Within DFT-PBEsol, La2Ni2ON3 in Fmmm, no. 69 is found to have a transverse sound velocity v_t of the polycrystalline aggregate of 3.395 km s⁻¹ and a Debye temperature derived from elastic moduli of 482.9 K.
GaAl4PAs4 in Imm2, no. 44 (pressure: 6 GPa) was studied in DFT-r2SCAN, where its a-axis length equals 3.897 Å, its b lattice parameter equals 19.49 Å, its lattice parameter c equals 5.508 Å, its D_calc equals 4.037 g/cc and its mean NN distance equals 2.370 Å.
C15 NbCo2 in Fd-3m, no. 227 ((001)-plane biaxial strain: +1%) was studied in OFR2, where its mean atomic volume equals 12.3 Å3/atom. Experiment gives unstrained NbCo2 (Fd-3m) a volume of 12.95 Å³/atom (diffraction).
Within DFT-HSE06, MoMgZn2 in P4/mmm, no. 123 is found to have an average DOS within approximately ±0.2 eV of the Fermi level of 0.425 states/eV per atom and a mean Fermi speed of 5.731 10⁵ m/s.